DFT results

HSE06 run on scheelite-type zirconium orthosilicate, Ti_Zr center, 1/4 substitution finished: theoretical widest gap near the Fermi level = 4.069 eV, theoretical gap between filled and empty levels = 4.069 eV; vs measured: undoped ZrSiO4 (body-centred tetragonal, I41/amd): band gap 6.5 eV (approximate)
PBEsol run on CsNaZnS2, (001) film, about 8 Å thick (on the ordered crystal's own axes), with Te for the outermost S finished: ionization energy = 4.8 eV
r2SCAN run on V12Al3Sn in Fm-3 finished: formation energy = -0.2 eV/atom
PET-OMAD-S (machine-learned potential) run on trigonal zirconium niobium aluminum carbide (ZrNb3Al2C2) in P3m1, No. 156 finished: volume = 15 Å³/atom
PET-OMAD-S (machine-learned potential) run on hexagonal hafnium tantalum aluminum carbide (Hf2Ta2AlC3) in P6_3/mmc, No. 194 finished: shear modulus (Hill average) = 136.3 GPa, Young's modulus (Hill average) = 332.9 GPa, elastic constant C11 = 362.7 GPa, elastic constant C12 = 104.5 GPa, elastic constant C13 = 127.3 GPa, elastic constant C33 = 345.9 GPa
r2SCAN run on monoclinic silver gallium telluride in P2_1/c, No. 14 finished: theoretical band gap = 0.9 eV; vs measured: AgGaTe2 (I-42d): band gap 1.36 eV
r2SCAN run on orthorhombic Ag4CuIn intermetallic in Amm2, No. 38, (010) slab, film thickness 8.8 Å finished: surface energy = 0.9 J/m2
HISS run on hexagonal Co3Ni2Ag intermetallic in P-6m2, No. 187, (11-20) slab, film thickness 5.1 Å (remark: doubtful: it includes the strain energy of another functional's geometry) finished: surface energy = 1.1 J/m2
r2SCAN run on trigonal IrCu3Al6 intermetallic in P3m1, No. 156, (11-20) slab, film thickness 6.2 Å (remark: doubtful) finished: density of states within about 0.2 eV of the Fermi level = 0.298 states/eV per atom
MACE-MPA-0 (machine-learned potential) run on SrPt2In2 in C2/m, (010) surface, 8.8 Å film finished: surface energy = 0.8 J/m2
PBEsol run on Zr4Cu3AuIn4 in P-43m finished: volume = 20 Å³/atom
r2SCAN+rVV10 run on chalcopyrite silver aluminium sulfide, W_Ag center, 1/8 substitution finished: net spin moment of the cell = 5 μB, largest spin moment on one atom = 2.702 μB
AM05 run on tetragonal lanthanum nickel gold arsenide (La2Ni3AuAs4) in P-4m2, No. 115, H_i (q = 0) center, 30-atom supercell, referenced to the pure elements (remark: doubtful: it includes the strain energy of another functional's geometry) finished: formation energy = 0.2 eV
r2SCAN run on VIr2TeSe5 in Cm finished: density of states within about 0.4 eV of the Fermi level = 0.427 states/eV per atom, spin polarisation near the Fermi level = 24.89 %, largest spin moment on one atom = 1.961 μB
BEEF-vdW run on tetragonal tantalum cobalt phosphide (Ta4CoP) in P4/mcc, No. 124, Va_Co (q = 0) center, 24-atom supercell, referenced to the pure elements (remark: doubtful: it includes the strain energy of another functional's geometry) finished: formation energy = 2.9 eV
PET-OMat-S (machine-learned potential) run on In3AsS3 in Cm, (010) surface, 4.0 Å film finished: surface energy = 0.2 J/m2
TPSSh run on orthorhombic tantalum vanadium oxide (TaVO5) in Pnma, No. 62, Ir_V center, 1/4 substitution finished: theoretical widest gap near the Fermi level = 1.787 eV, theoretical gap between filled and empty levels = 1.787 eV
PBEsol run on monoclinic indium tin oxide (In2Sn2O7) in C2/m, No. 12 finished: formation energy = -1.6 eV/atom
r2SCAN run on monoclinic NbAsSe5 in P2_1/m, No. 11, two-dimensional crystal, 2-layer finished: theoretical band gap = 0.0 eV
PBEsol+D3 run on CuAlSeTe in I212121, S substituting for Se, 1 in 8 finished: theoretical widest gap near the Fermi level = 0.727 eV, theoretical gap between filled and empty levels = 0.727 eV
HSE06 run on MgCrPd6 in P4/mmm, neutral Pd vacancy (next to 4 Cr and 8 Pd), 32-atom cell, from the pure elements (remark: doubtful: it includes the strain energy of another functional's geometry) finished: formation energy = 1.3 eV
r2SCAN run on B2 PdCu, Sb_Pd center, 1/16 substitution finished: substitution energy = -0.4 eV
rSCAN run on tetragonal tungsten silicide (W2Si) in I4/mcm, No. 140, Sn_Si center, 1/8 substitution finished: density of states within about 0.4 eV of the Fermi level = 0.554 states/eV per atom
PBEsol run on (100) tetragonal Mg5Se4Te surface in I-4m2, No. 119, film thickness 4.3 Å finished: surface energy = 0.4 J/m2
SOGGA run on ScBiTe3 in R3m, sheet, 1 layer (remark: doubtful) finished: electron affinity = 4.4 eV
HSE06 run on (100) orthorhombic lutetium scandate surface in Pnma, No. 62, film thickness 8.4 Å finished: ionization energy = 6.7 eV
PBEsol run on cubic Ge7C in P-43m, No. 215, Va_Ge (q = 0) center (next to 4 Ge), supercell of 32 atoms finished: density of states within about 0.4 eV of the Fermi level = 0.287 states/eV per atom
MACE-MPA-0 (machine-learned potential) run on tetragonal Ta2Ti5WMo4 intermetallic in I4/mmm, No. 139 finished: bulk modulus = 150 GPa
r2SCAN run on tetragonal TaCo4Al3 intermetallic in I4/mmm, No. 139, (100) slab, film thickness 8.2 Å finished: mean distance to the nearest neighbour = 2.462 Å, distance between the film's outermost nuclei = 6.201 Å, shortest distance between two atoms = 2.406 Å
WC run on rhombohedral SrNiCu2 intermetallic in R-3m, No. 166, (10-10) slab, film thickness 7.1 Å finished: surface energy = 1.7 J/m2
r2SCAN run on paramontroseite vanadium dioxide in Pnma, No. 62, Cr_V center, 1/8 substitution finished: density of states within about 0.4 eV of the Fermi level = 0.339 states/eV per atom, spin polarisation near the Fermi level = 98.78 %, net spin moment of the cell = 9 μB, largest spin moment on one atom = 2.439 μB
r2SCAN run on BaNi4O8 in R-3m finished: density of states within about 0.4 eV of the Fermi level = 0.389 states/eV per atom, spin polarisation near the Fermi level = 13.55 %, largest spin moment on one atom = 1.649 μB